Simulation summary

Formula & Symmetry & Case & Method & Remark & Result & expt. \\
\hline
cubic ordered Rb$_{0.5}$K$_{0.5}$Au & Fm$\bar{3}$m & at p = 3 GPa & optB88-vdW & - & volume 27.8 Å³/atom & - \\
zinc-blende TiC & - & - & PET-OMat-S (machine-learned potential) & - & bulk modulus 159 GPa & TiC (Fm-3m): bulk modulus 254 GPa \\
orthorhombic Zr$_2$NiAuIn & Cmmm & - & revPBE & - & volume 19.4 Å³/atom & - \\
trigonal ordered Mg$_{0.5}$Zn$_{0.5}$O & P3m1 & - & SevenNet-l3i5 (machine-learned potential) & - & volume 12.3 Å³/atom & - \\
rhombohedral CuInNCl & R3m & - & optB88-vdW & - & computed band gap 0.00 eV & - \\
Cd3HgZn2S6 & Cm & +1.2% uniaxial strain along [100] & DFT (PBE) & - & volume 24.2 Å³/atom & - \\
monoclinic Pt$_3$Ni$_4$ & Cm & spin-restricted & DFT (PBE) & - & energy relative to the ferromagnetic start 46.46 meV per Ni atom & - \\
rutile TiO$_2$ & P4$_2$/mnm & ε_[001] = -2.4%, uniaxial & PBE+D3(BJ)-ATM & - & hole mass (harmonic mean over directions) 6.286 m_e; energy relative to the unstrained cell 7.565 meV/atom; uniaxial stress, positive in tension -9.761 GPa & unstrained TiO2 (anatase, I41/amd): hole mass 0.8 m_e (298 K) \\
rhombohedral CsCuF$_2$ & R$\bar{3}$m & - & DFT (PBE) & - & computed smallest direct gap 0.443 eV & - \\
trigonal Pd$_3$AgAuIn & P3m1 & in the unit cell of Pd$_3$AgCuIn & DFT (PBEsol) & - & density of states within about 0.2 eV of the Fermi level 0.350 states/eV per atom & - \\
hexagonal LaFe$_3$Si$_2$ & P6/mmm & spin-restricted & DFT (PBE) & - & lattice constant a 5.346 Å; density 6.851 g/cm³; mean distance to the nearest neighbour 2.475 Å & - \\
L12 NbCo$_3$ & Pm$\bar{3}$m & - & DFT (PBE) & - & density of states within about 0.2 eV of the Fermi level 0.995 states/eV per atom; mean Fermi velocity 2.553 10⁵ m/s; shear modulus (Hill average) 131.4 GPa; Young's modulus (Hill average) 333.2 GPa; elastic constant C11 366.6 GPa; elastic constant C12 175.4 GPa & - \\
rutile RuO$_2$ & - & under biaxial strain of +2% in the (001) plane, other dimensions fixed & PET-OMAD-S (machine-learned potential) & - & energy relative to the unstrained cell 13.19 meV/atom; mean in-plane stress, positive in tension 9.903 GPa & - \\
rutile-type CaBr2 & P42/mnm & -2% uniaxial strain along [110] & MACE-MPA-0 (machine-learned potential) & - & volume 34.2 Å³/atom & unstrained CaBr2 (Pnnm): volume 32.74 Å³/atom (diffraction) \\
monoclinic W$_2$MoReSe$_8$ & Pm & - & rev-vdW-DF2 & - & formation energy -0.43 eV/atom & - \\
cubic PtGe & F$\bar{4}$3m & - & DFT (PBEsol) & without LO-TO splitting & highest zone-center phonon frequency 235 cm-1 & - \\
rhombohedral Li$_2$HfMoO$_6$ & R3 & - & DFT (PBEsol) & - & formation energy -2.52 eV/atom & - \\
orthorhombic Cd2SeSO8 & Amm2 & ε_biax = +0.8% in the (001) plane & HSE06@PBE & - & computed smallest direct gap 4.057 eV & - \\
monoclinic Zn$_2$InAl$_3$O$_8$ & Cm & (100) plane strained biaxially by -3% & PBE+D3(BJ) & - & computed band gap 2.16 eV & - \\
B2 AuZn & Pm$\bar{3}$m & - & SCAN & - & density of states within about 0.2 eV of the Fermi level 0.221 states/eV per atom; mean Fermi velocity 15.40 10⁵ m/s & - \\
tetragonal Cu$_2$NI & I$\bar{4}$m2 & at p = 2 GPa & DFT-LDA & - & volume 18.4 Å³/atom & - \\
RuFeCoSi & F-43m & - & revPBE & - & density of states within about 0.2 eV of the Fermi level 0.470 states/eV per atom; mean Fermi velocity 3.296 10⁵ m/s; spin polarisation near the Fermi level -33.13 %; largest spin moment on one atom 2.880 μB & - \\
monoclinic ordered Ta$_{0.5}$Nb$_{0.5}$Re & P2/m & - & DFT (PBE) & - & formation energy -0.17 eV/atom & - \\
CuGe2Zn3O6 & P4mm & - & rev-vdW-DF2 & - & formation energy -1.06 eV/atom & - \\